DFT results

Calculations on phosphorus replacing sulfur (P_S) (site 1 of 2) in SnSSe [P3m1] (1 in 8) with PBE+D3 (remark: doubtful: it includes the strain energy of another functional's geometry) yield a ΔE_sub of 1.7 eV. Calculations on CsRbHfF₆ [P3m1] with PET-MAD-S 1.6 (machine-learned potential) yield a polycrystalline transverse sound velocity of 1.616 km/s and a Debye temperature derived from elastic moduli of 203.8 K. With PBE, we obtain for a (100) thin film of SrZnPF (about 8 Å thick, with Cd for the outermost Zn) a conduction band minimum below the vacuum level of 3.0 eV. Calculations on a two-dimensional crystal of ordered SnS₀.₅Se₀.₅ [Pmc2₁] (4 layers) with HSE06@PBE yield a calculated smallest direct gap of 1.387 eV. Calculations on antimony replacing tungsten (Sb_W) in ordered W₀.₅Mo₀.₅Te₂ [P-6m2] (1 in 4) with rev-vdW-DF2 yield a calculated E_LUMO − E_HOMO of 0.000 eV. Calculations on ordered W₀.₅Mo₀.₅SeTe [Pm] with rev-vdW-DF2 yield a cell volume per atom of 23 Å^3/atom. With WC, we obtain for carbon [Fd-3m] a cell volume per atom of 6 Å^3/atom. Experiment gives it a volume of 5.67 Å³/atom (diffraction). With PBEsol0, we obtain for a two-dimensional crystal of GeSSe [P3m1] (2 layers) (remark: doubtful: the step to a band edge, which was taken from another method's bands, may not hold here) an ionization potential (IP) of 6.9 eV. With PBEsol, we obtain for a neutral missing platinum atom (v_Pt) (next to 2 Ge and 4 Si) in ordered PtGe₀.₅Si₀.₅ [Pmma] (32-atom cell, from the pure elements) a formation energy of 2.0 eV. Calculations on NbWCr₂N₂(110) surface [P4mm] (6.4 Å film) with PBE (remark: doubtful) yield a γ_surf of 2.1 J/m^2. With MACE-MPA-0 (machine-learned potential), we obtain for CoFe(100) surface [Cmmm] (8.4 Å film) a γ_surf of 2.6 J/m^2. Calculations on the (110) surface of diamond-cubic Ge [Fd-3m] (10.0 Å film, hydrogen-capped) with rSCAN yield a conduction band minimum below the vacuum level of 3.6 eV.